When Ni$_{2}$Si in Pnma, No. 62 (-2.25% biaxial strain in the (100) plane, other dimensions held) is calculated with DFT-r2SCAN, the density of states within about 0.4 eV of the Fermi level is 0.363 states/eV per atom, the energy relative to the unstrained cell is 19.23 meV/atom and the mean in-plane stress, positive in tension is -13.82 GPa.

When Sn3SiC in Ima2 (at 1 GPa) is calculated with DFT-r2SCAN, the volume is 20 Å³ per atom.

We ran PET-MAD-S 1.6 (machine-learned potential) on W in I4/mmm, No. 139 (remark: doubtful: the cell is unstable against strain in DFT) and found that its elastic constant C11 is 489.0 GPa, its elastic constant C12 is 156.2 GPa, its elastic constant C13 is 146.7 GPa, its elastic constant C33 is 441.6 GPa and its elastic constant C44 is 13.34 GPa.

We ran DFT-r2SCAN on CrYO$_{3}$ in Pnma, No. 62 (remark: not the ground state) and found that its hole mass (harmonic mean over directions) is 2.632 m_e and its largest spin moment on one atom is 2.824 μB. In experiments on it, the ordered moment is 2.45 μB (orthorhombic perovskite, for Cr, 12 K, neutron powder diffraction).

When Mn$_{3}$V$_{2}$Ti$_{3}$ in Immm, No. 71 is calculated with DFT-PBEsol, the formation energy is -0.3 eV per atom.

We ran BEEF-vdW on Cs2MgClI3 in Immm and found that its electron effective mass is 0.43 electron masses.

When Pt$_{3}$CoIr$_{4}$Sr$_{8}$ in R3m, No. 160 is calculated with DFT-r2SCAN, the formation energy is -0.5 eV per atom.

When Be$_{4}$NaAs$_{3}$ in R-3m, No. 166 is calculated with SevenNet-l3i5 (machine-learned potential), the shear modulus (Hill average) is 20.79 GPa, the Young's modulus (Hill average) is 56.26 GPa, the elastic constant C11 is 113.7 GPa, the elastic constant C12 is 50.08 GPa, the elastic constant C13 is 39.30 GPa and the elastic constant C33 is 94.11 GPa.